Experiment gives InGaO3 (P63/mmc) at ambient pressure a volume of 11.42 Å³/atom (diffraction). Within GGA-PBEsol, InGaO3 (R-3) (at 16 GPa) is found to have a volume per atom of 10.4 Å³ per atom.

Pd3AgCoIn (P3m1) was studied in GGA-PBE, where its volume per atom equals 16.1 Å³ per atom.

Within GGA-PBE, CuAuO2 (R-3m) is found to have a volume per atom of 14.7 Å³ per atom.

GaAlSe3 (R-3) was studied in GGA-PBE, where its volume per atom equals 21.7 Å³ per atom.

Sr2HfPbO6 (P4/mmm) was studied in SevenNet-0 (machine-learned potential), where its volume per atom equals 14.9 Å³ per atom.

Pt2Si3 (P63/mmc) (-0.75% biaxial strain in the (0001) plane) was studied in MACE-MPA-0 (machine-learned potential), where its volume per atom equals 15.9 Å³ per atom.

Within PBE+D3(BJ), AlB2Sb3 (P-6m2) is found to have a volume per atom of 21.9 Å³ per atom.

K4BiAsO5 (Amm2) was studied in rev-vdW-DF2, where its volume per atom equals 21.4 Å³ per atom.

Experimentally, HgSe (F-43m) has a volume of 28.07 Å³/atom (diffraction). Within LDA, tiemannite (mercuric selenide) is found to have a volume per atom of 28.4 Å³ per atom.

Experimentally, WO2 (P21/c) has a volume of 11.09 Å³/atom (diffraction). rutile tungsten dioxide (P4_2/mnm) was studied in r²SCAN, where its volume per atom equals 11.1 Å³ per atom.

Si6GeC5 (P31m) (+1% biaxial strain in the (0001) plane) was studied in GGA-PBE, where its volume per atom equals 12.2 Å³ per atom.

As measured, LaB6 (Pm-3m) has a volume of 10.26 Å³/atom (diffraction). Within rev-vdW-DF2, LaB6 (lanthanum hexaboride) (Pm-3m) is found to have a volume per atom of 10.2 Å³ per atom.

As measured, Al2Cu (I4/mcm) at ambient pressure has a volume of 14.96 Å³/atom (diffraction). fluorite-type Al2Cu (Fm-3m) (at 5 GPa) was studied in EAM (force field), where its volume per atom equals 16.2 Å³ per atom.

HfVRe (Imma) was studied in PET-MAD-S 1.6 (machine-learned potential), where its volume per atom equals 16.5 Å³ per atom.

Na4MgAu (I422) (+1.5% biaxial strain in the (110) plane) was studied in GGA-PBEsol, where its volume per atom equals 28.1 Å³ per atom.

In experiments on unstrained FeCr2S4 (Fd-3m), the volume is 17.83 Å³/atom (diffraction). FeCr2S4 (iron chromium sulfide) (Fd-3m) (+1.2% uniaxial strain along [110]) was studied in SevenNet-0 (machine-learned potential), where its volume per atom equals 17.1 Å³ per atom.

Within GGA-PBEsol, SrZrSe3 (strontium zirconium selenide) (P6_3/mmc) (at 2 GPa) is found to have a volume per atom of 25.3 Å³ per atom.

CdZn3SeTe3 (P3m1) (at 3 GPa) was studied in MACE-MPA-0 (machine-learned potential), where its volume per atom equals 28.3 Å³ per atom.

CdZnSe2 (P3m1) was studied in PET-OMAD-S (machine-learned potential), where its volume per atom equals 25.2 Å³ per atom.

When Ba2NiWO6 (Fm-3m) is measured, the volume is 13.11 Å³/atom (diffraction). Ba2NiWO6 (barium nickel tungstate) (Fm-3m) was studied in MACE-MPA-0 (machine-learned potential), where its volume per atom equals 13.8 Å³ per atom.

InBSb2 (P3m1) (at 6 GPa) was studied in GGA-PBEsol, where its volume per atom equals 21.9 Å³ per atom.

ZrTa2 (I4/mmm) (+1.5% uniaxial strain along [001]) was studied in GGA-PBEsol, where its volume per atom equals 19.2 Å³ per atom.

CoAl3 (P4/mmm) was studied in LDA, where its volume per atom equals 13.5 Å³ per atom.

Within PBE+D3(BJ), MgAl2 (Cmmm) (remark: doubtful: the cell isn't fully relaxed) is found to have a volume per atom of 17.7 Å³ per atom.

NbTa3 (P4/mmm) was studied in SevenNet-0 (machine-learned potential), where its volume per atom equals 18.3 Å³ per atom.

Within GGA-PBEsol, In3GaO6 (R32) (+1.5% biaxial strain in the (10-10) plane) is found to have a volume per atom of 12.2 Å³ per atom.

FePtPdNi (Pmmm) was studied in GGA-PBE, where its volume per atom equals 13.6 Å³ per atom.

Within GGA-PBE, BiRuO3 (R3c) (-3% biaxial strain in the (0001) plane) is found to have a volume per atom of 12.5 Å³ per atom.

AlBNSb (P-6m2) was studied in r2SCAN+D3(BJ), where its volume per atom equals 19.9 Å³ per atom.

Within GGA-PBE, Ge2SiN4 (P2_1/m) (+3% uniaxial strain along [001]) is found to have a volume per atom of 12.1 Å³ per atom.

rock-salt barium monoxide was studied in GGA-PBEsol, where its volume per atom equals 21.0 Å³ per atom.

When LuTaO4 (P2/c) is measured, the volume is 11.92 Å³/atom (diffraction). M-type lutetium tantalate was studied in SevenNet-0 (machine-learned potential), where its volume per atom equals 12.0 Å³ per atom.